With HSE06, we obtain for Cs4Hg3ZnIn2Al2Te12 in C2/c a computed band gap of 2.00 eV.
With HSE06, we obtain for Si2Te3 in C2 a computed band gap of 1.89 eV. Experimentally, Si2Te3 (hexagonal, P-31c) has a band gap of 1.89 eV.
Calculations on Be2SiO4 in R-3 with a learned potential, at 300 K with vibrations, on a structure that the potential relaxed and DFT didn't yield a volume at 300 K with vibrations by a learned potential of 8.82 Å³ per atom. When it is measured, the volume is 8.75 Å³/atom (298 K, diffraction).
With r2SCAN, we obtain for In3O4 in Fd-3m a least plasma energy over polarisations of 3.07 eV, a ratio of the second-greatest to the greatest of the three principal plasma energies of 1, a share of sunlight that a flat surface absorbs of 67 %, a transmittance of daylight through a film 10 nm thick of 90 %, a plasmonic quality −ε1/ε2 at 633 nm of 0.27 and a reflectance at 633 nm of 26 %.
With r²SCAN+U, we obtain for MgFeV4O12 in C2/c a shear modulus of 27 GPa and a Young's modulus of 68 GPa.
Calculations on ilmenite-type ZnGeO3 in R-3 with r2SCAN yield a density of 6.26 g/cm³, an energy above competing phases of 16 meV/atom and a cohesive energy of 4.53 eV/atom.
With r2SCAN, we obtain for zircon-type HfSiO4 (temperature: 300) a lattice thermal conductivity along c at 300 K by the Boltzmann equation in r2SCAN of 22.25 W/(m K). Experimentally, HfSiO4 (I41/amd) has a thermal conductivity of 11 W/(m K) (polycrystal, 295 K).
Calculations on TiPt5Cd2 in P4/mmm with r2SCAN yield a density of 16.18 g/cm³, an energy above competing phases of 15 meV/atom, a cohesive energy of 5.03 eV/atom and a states at Fermi level of 0.27 per eV per atom.
Calculations on Ta3B4 in Immm (spin-orbit: if heavy) with the bands' velocities (r²SCAN, with PBEsol's spin-orbit correction) yield a plasma energy in r2SCAN, with any correction for spin-orbit coupling of 5.77 eV.
With r²SCAN+rVV10, we obtain for ThMg4As4 in R-3m a bulk modulus of 67 GPa.
Calculations on SnS in P2_13 (temperature: 300, bands: hse06, carriers: holes, doping: 19) with strained cells' levels (r²SCAN, without spin-orbit coupling) yield a holes' deformation potential of 1.4 eV.
With r2SCAN, we obtain for Y6BeI12 in Pm (remark: the magnetic order is undecided) a largest atomic moment of 0.40 μB and a magnetisation of 0.07 T.